First-principles data

* double perovskite tricalcium tungstate: r2SCAN+rVV10 atomisation energy per atom 6.32 eV per atom
* Pr3Ga3Ge2O10S3 (space group P-62c): optB88-vdW (remark: 4f levels left out) theoretical E_gap 3.0 eV
* thenardite (sodium sulphate) (space group Fddd): PBEsol clamped-ion dielectric permittivity ε(∞) 2.28
* AuTeI (space group P21/c): PBEsol unit cell dimension a 7.239 Å, b lattice parameter 7.678 Å, c 7.316 Å, ∠(a, c) 105.91 degrees; vs experimental value: a = 7.313, b = 7.624, c = 7.255 Å (crystal structure determination, on the paper's own axes)
* SrFe2As2 (space group I4/mmm): BEEF-vdW cell volume per atom 20 Å^3/atom; vs experimental value: volume = 19.04 Å³/atom (diffraction)
* anglesite (lead(II) sulfate): revPBE (remark: of the electrons alone, at long wavelengths) refractive index 1.83, birefringence magnitude 0.0575; vs experimental value: refractive index = 1.88 (at 589 nm), size of the birefringence = 0.017 (anglesite, single crystal, at 589 nm)
* zinc-blende boron nitride: PBE0 highest Γ-point phonon frequency including LO-TO splitting 1333 1/cm, Γ-point LO phonon wavenumber 1333 1/cm; vs experimental value: zone-centre LO phonon = 161.7 meV (zincblende)
* KSbSe2 (space group P-1): MS2 (remark: it relaxed far from the starting structure) theoretical direct band gap 1.44 eV
* spinel zinc manganite: PBE highest Γ-point phonon frequency including LO-TO splitting 663 1/cm
* EuCdGeS4 (space group Ama2), at the r²SCAN equilibrium geometry: HSE06 theoretical direct band gap 2.11 eV; vs experimental value: band gap = 2.5 eV (orthorhombic)
* demicheleite-(I) (bismuth sulfide iodide), geometry optimized at the r²SCAN+rVV10 level: r2SCAN0 theoretical E_gap 3.3 eV; vs experimental value: band gap = 1.63 eV (band-edge photoluminescence peak at room temperature)
* MnIrSn (space group F-43m): r2SCAN (remark: in its own antiferromagnetic order) total magnetic moment per atom 0.0 μB per atom
* SbTeI (space group C2/m): rVV10 formation enthalpy -0.2 eV per atom; vs experimental value: formation enthalpy = -55.9 kJ/mol (at 298 K, by electromotive force measurements)
* O'3-sodium nickelate (space group C2/m): LAK cell volume per atom 10 Å^3/atom; vs experimental value: volume = 9.98 Å³/atom (diffraction)
* AgAuTe4 (space group P2/c): vdW-DF3-opt2 cell volume per atom 28 Å^3/atom; vs experimental value: volume = 27.76 Å³/atom (diffraction)
* CeIn3 (space group Pm-3m): optB88-vdW (remark: in its own antiferromagnetic order) total magnetic moment per atom 0.0 μB per atom
* L21 Ni2TiGa: r2SCAN-L cell volume per atom 13 Å^3/atom; vs experimental value: volume = 12.71 Å³/atom (diffraction)
* orthorhombic chromium monoboride: r2SCAN+rVV10 unit cell dimension a 2.900 Å, b lattice parameter 7.801 Å, c 2.908 Å; vs experimental value: a = 2.972, b = 7.865, c = 2.93 Å (powder, X-ray diffraction, on the paper's own axes)
* rhombohedral TiF3 (space group R-3c): MS2 cell volume per atom 15 Å^3/atom; vs experimental value: volume = 14.53 Å³/atom (diffraction)
* GdScS3 (space group Pnma): r2SCAN0 formation enthalpy -2.4 eV per atom
* rock-salt MgS (space group Fm-3m): HSE06+D3 transverse optical phonon frequency at the Γ point 267 1/cm; vs experimental value: zone-centre TO phonon = 237 cm⁻¹ (NaCl type)
* L12 uranium trialuminide: r2SCAN+D4 unit cell dimension a 4.271 Å; vs experimental value: a = 4.264 Å (AuCu3-type cubic, quoted from earlier work)
* Na2In2GeS6 (space group Cc), geometry optimized at the r²SCAN+rVV10 level: G₀W₀@r2SCAN theoretical direct band gap 4.09 eV; vs experimental value: band gap = 3.17 eV (powder, 298 K, UV-vis diffuse reflectance)
* URu2Si2 (space group I4/mmm): vdW-DF2 unit cell dimension a 4.277 Å, c 9.785 Å; vs experimental value: a = 4.129, c = 9.575 Å (diffraction)